Formula  Symmetry  Theory  Remark  Result  experimental value
orthorhombic YHfB₈  #65  DFT (r2SCAN)  -  cell volume per atom 10 Å3/atom  -
Pt2Cu3Al3  Pn-3m  DFT (r2SCAN)  -  magnetization M 0.0 μ_B/atom  -
monoclinic Li₃Ni₂OsO₆  #12  DFT (r2SCAN)  -  magnetization M 0.0 μ_B/atom  -
tetragonal BaCuSn₃  #107  DFT (r2SCAN)  -  cell volume per atom 27 Å3/atom  -
tetragonal NaBO₂  #122  DFT-PBE  -  ρ_calc 3.14 g/cm3; energy relative to the most stable decomposition products 103 meV per atom; atomization energy per atom 5.55 eV per atom  NaBO2 (R-3c): density 2464 kg/m³ (298 K)
Cs2FeO(PO4)  Pmn21  r²SCAN+U  -  largest site-resolved magnetic moment 3.67 Bohr magnetons; J_s 0.00 T; magnetic energy difference ΔE = E_other − E_FM (lowest-energy other order) -222 meV per magnetic atom  -
trigonal K₂SeBr₆  #147  optB86b-vdW  -  cell volume per atom 32 Å3/atom  K2SeBr6 (Fm-3m): volume 30.91 Å³/atom (diffraction)
monoclinic Ir₃Al₂Si₄  #12  DFT (r2SCAN)  -  magnetization M 0.0 μ_B/atom  -
trigonal FeScIrO₆  #149  r²SCAN+U  the magnetic order is undecided  magnetization M 0.0 μ_B/atom  -
tetragonal Li₄BN₂I  #141  hybrid DFT (HSE06)  -  calculated bandgap 3.6 eV  -
monoclinic AgCd₂InSe₄  #7  hybrid DFT (HSE06)  -  calculated lowest direct bandgap 1.22 eV  -
orthorhombic CrSbO₄  #65  G0W0 from HSE06  -  minimum direct quasiparticle gap within a single spin channel (G_0W_0, HSE06 starting point) 3.80 eV; exchange splitting of the conduction band minimum from G0W0 on top of HSE06 0.00 eV; QP energy gap E_g from HSE06-based G0W0 3.66 eV; VBM exchange splitting ΔE_ex (G₀W₀/HSE06) 0.00 eV  -
BaMo(BO3)2  P-1  r²SCAN+U  -  cell volume per atom 13 Å3/atom  -
rhombohedral Ac₂CuFeO₆  #148  DFT (r2SCAN)  -  magnetization M 0.3 μ_B/atom  -
(SOCl2)2(Cl2)  P21/c  r²SCAN+D4  -  enthalpy of formation -0.6 eV per atom  -
Re3C  P-3m1  DFT (r2SCAN)  -  cell volume per atom 12 Å3/atom  -